Crystal, Symmetry, Case, experiment, Theory, Remark, Result
cubic ordered Al₀.₂₅Ga₀.₇₅P, "P4̄3m, No. 215", -, -, PET-OMAD-S (machine-learned potential), -, formation energy -0.44 eV per atom
CsCl-type YZn, -, -, "Debye temperature = 306.8 K (single crystal, from elastic constants, single-crystal elastic constants)", PBE, -, isotropic aggregate VP 4.359 km s⁻¹; shear sound speed (polycrystalline) 2.448 km s⁻¹; elastic-constant Debye temperature TD 286.2 K
zincblende boron monophosphide, -, -, "bulk modulus = 173 GPa (zinc blende, elastic measurements)", PBEsol, -, incompressibility 169 GPa
tetragonal TiNbC₂, "I4₁/amd, No. 141", -, -, PET-OMAD-S (machine-learned potential), -, C44 124.3 GPa; VRH Poisson's ratio 0.247; isotropic aggregate VP 8.409 km s⁻¹; shear sound speed (polycrystalline) 4.875 km s⁻¹; elastic-constant Debye temperature TD 736.2 K
rhombohedral CsO₃Br, "R3m, No. 160", -, "a = 6.47, c = 8.18 Å (G0_7 type)", r2SCAN, -, mass per unit volume 4.316 g/cm^3; average nearest-neighbor distance ⟨dNN⟩ 1.982 angstrom; lattice parameter a 6.507 angstrom; mean Cs-site bond distance (CN = 9) 3.273 angstrom
half-Heusler HfNiSi, -, -, -, PBE, -, lowest zone-centre optic mode frequency (negative when imaginary) 235.3 1/cm
trigonal Hf₂TaC₂N, "P3̄m1, No. 164", -, -, PBEsol, -, electron-phonon resistivity at 300 K 16.9 micro-ohm cm
tetragonal Ge₂SiC, "P4̄m2, No. 115", -, -, GFN1-xTB (tight binding), -, volume 18.0 A^3/atom
Ru5Rh, R32, -, -, PBEsol, -, electron-phonon resistivity at 300 K 8.9 micro-ohm cm
rhombohedral ordered Li₂Se₀.₅S₀.₅, "R3̄m, No. 166", "SL with (m, n) = (1, 1)", -, PBEsol, -, mass per unit volume 2.360 g/cm^3; average nearest-neighbor distance ⟨dNN⟩ 2.478 angstrom; lattice parameter a 4.104 angstrom; c lattice constant 20.09 angstrom; mean separation ⟨d⟩ between sulfur and its 8 closest neighbors 2.482 angstrom; mean separation ⟨d⟩ between selenium and its 8 closest neighbors 2.543 angstrom
GaAlBAs3, P3m1, "+3% biaxial strain in the (11-20) plane, other dimensions held", -, PBEsol, -, E(ε) − E(0) 21.75 meV per atom; avg. in-plane stress (+ = tension) 5.472 GPa
Ag, Fm-3m, -, "shear modulus = 27 GPa (isotropic), Young's modulus = 75.8 GPa (298 K), C11 = 122 GPa (cubic, 298 K), C12 = 89.7 GPa (single crystal, 293 K, isothermal), C44 = 46.12 GPa (fcc, single crystal, 300 K), Poisson's ratio = 0.37 (fcc, 298 K)", PET-OMAD-S (machine-learned potential), -, shear modulus (VRH average) 40.63 GPa; VRH-averaged elastic modulus E 108.8 GPa; C11 148.2 GPa; C12 94.60 GPa; C44 53.71 GPa; VRH Poisson's ratio 0.339
TiSiC2, P3m1, -1% uniaxial strain along [1-100], -, r2SCAN, -, mean ε_trans 0.301 %
ZrMo₂ Laves phase, -, under an applied pressure of 5 GPa, -, r2SCAN, -, electron-phonon resistivity at 300 K 12.3 micro-ohm cm
B1 magnesium monosulfide, -, "under biaxial strain of +2% in the (001) plane, other dimensions fixed", -, PBE+D3(BJ), -, E(ε) − E(0) 8.423 meV per atom; avg. in-plane stress (+ = tension) 3.540 GPa
6H-carborundum, "P6₃mc, No. 186", -, electron mass = 0.61 m_e (6H), PBEsol, -, me* 0.49 m_0
alpha′-Ag3In, Pm-3m, -0.5% biaxial strain in the (001) plane, -, PBEsol, without LO-TO splitting, maximum zone-center phonon frequency (no LO-TO splitting) 157 1/cm
B3 beryllium telluride, -, "under biaxial strain of +1.6% in the (001) plane, other dimensions fixed", unstrained BeTe (F-43m): band gap = 2.8 eV (indirect), PW91+SOC, -, calculated bandgap 1.66 eV
chalcopyrite CuGaSe2, I-42d, -, "volume = 21.76 Å³/atom (293 K, diffraction)", PBEsol+D3, -, volume 21.3 A^3/atom
tetragonal Mo₂RuCu, "P4mm, No. 99", -, -, r2SCAN, -, in-plane ρ0 × λ (⊥ c) 9.817 10⁻¹⁶ Ω m²; product of resistivity and electron mean free path along the c direction 10.06 10⁻¹⁶ Ω m²
diamond (carbon), -, under an applied pressure of 12 GPa, "C (diamond, Fd-3m) at ambient pressure: band gap = 5.6 eV (300 K)", GW (G0W0 from PBE), -, calculated bandgap 5.63 eV
beta-cobalt monoaluminide, -, -, resistivity = 14 μΩ cm (295 K), PBEsol, -, electron-phonon resistivity at 300 K 3.8 micro-ohm cm
zincblende magnesium selenide, -, -, "band gap = 4.05 eV (zinc blende, 300 K)", HSE06@PBE, -, calculated lowest direct bandgap 3.561 eV
elpasolite Cs2NaYF6, Fm-3m, -, "a = 9.075 Å (powder, diffraction)", r2SCAN, -, mass per unit volume 4.460 g/cm^3; average nearest-neighbor distance ⟨dNN⟩ 2.395 angstrom; lattice parameter a 9.013 angstrom; mean F-site bond distance (CN = 2) 2.253 angstrom
A15 Ta₃Sb, -, -, -, r2SCAN, doubtful, electron-phonon resistivity at 300 K 62.5 micro-ohm cm
hexagonal gallium mononitride, -, -, bulk modulus = 188 GPa (hexagonal), PBEsol, -, incompressibility 189 GPa
GaBAs2, P-4m2, -, -, PBEsol, doubtful, "lattice thermal conductivity (κxx + κyy + κzz)/3 at room temperature 49.61 W/(m·K); κL (⊥ c, 300 K) 54.67 W/(m·K); κl,avg (300 K, no isotope scattering) 52.17 W/(m·K)"
hexagonal Ta₂MoN₃, "P6̄, No. 174", -, -, rVV10, -, volume 11.6 A^3/atom
cubic ordered Mg₂Si₀.₂₅Ge₀.₇₅, "Pm3̄m, No. 221", -, -, LDA, -, incompressibility 57 GPa
wurtzite magnesium telluride, "P6₃mc, No. 186", -, -, PET-OMAD-S (machine-learned potential), -, incompressibility 36 GPa
bct elemental tin, "I4/mmm, No. 139", -, "Sn (I41/amd): longitudinal speed of sound = 3.32 km/s (298 K), transverse speed of sound = 1.67 km/s (293 K, isotropic solid); Sn (beta (white tin), I41/amd): Poisson's ratio = 0.33", r2SCAN, -, "bulk resistivity × MFP, directional mean 6.303 10⁻¹⁶ Ω m²; in-plane ρ0 × λ (⊥ c) 6.117 10⁻¹⁶ Ω m²; product of resistivity and electron mean free path along the c direction 6.712 10⁻¹⁶ Ω m²; VRH Poisson's ratio 0.441; isotropic aggregate VP 2.613 km s⁻¹; shear sound speed (polycrystalline) 0.852 km s⁻¹"
rutile tin(IV) oxide, "P4₂/mnm, No. 136", under an applied pressure of 1.5 GPa, "SnO2 (P42/mnm) at ambient pressure: C11 = 261.7 GPa (single crystal), C12 = 177.2 GPa (single crystal), C13 = 156 GPa (single crystal, ultrasonic pulse superposition); SnO2 (cassiterite (rutile structure), P42/mnm) at ambient pressure: C33 = 449.6 GPa (298 K), C44 = 103.1 GPa (298 K)", PET-OMAD-S (machine-learned potential), -, C11 189.6 GPa; C12 202.7 GPa; C13 143.6 GPa; C33 396.7 GPa; C44 88.59 GPa